At the AM05 level, rhombohedral Hf3Si3N8 (No. 146) (remark: doubtful: it includes the strain energy of another functional's geometry) shows a formation energy of -1.35 eV/atom. According to PBE+D3(BJ), Bi2Sb2Se3Te3 (Cm) (+3% biaxial strain in the (001) plane) (remark: doubtful: the gap is so narrow that the bands may be crossed or inverted) has a calculated smallest direct gap of 0.137 eV. At the PW91 level, a sheet of W2TeSe3 shows a hole mass (harmonic mean over directions) of 0.468 m_e. At the r²SCAN level, a two-dimensional structure of CdSn2O3 (on the lattice of MgSn2O3) shows a calculated band gap of 1.48 eV. According to PBE+D3(BJ), trigonal In2SSe2 (No. 156) (at 6 GPa) has a change in volume of -10.89 %. According to PET-OMat-S+D3(BJ) (machine-learned potential), SnGeSSe3 (P3m1) (-1.6% biaxial strain in the (0001) plane) has a volume of 23.1 Å³/atom. At the PBE level, trigonal CuZn2O3 (No. 156) shows a density of 5.495 g/cm³, a mean distance to the nearest neighbour of 1.981 Å, a lattice constant a of 3.257 Å, a lattice constant c of 15.95 Å and a mean distance from the Cu site to its 4 nearest neighbours of 1.991 Å. According to PBE, trigonal ZnGeN2 (No. 156) (+0.8% uniaxial strain along [11-20]) has a volume of 12.0 Å³/atom. In the lab, unstrained ZnGeN2 (Pna21) shows a volume of 11.40 Å³/atom (diffraction).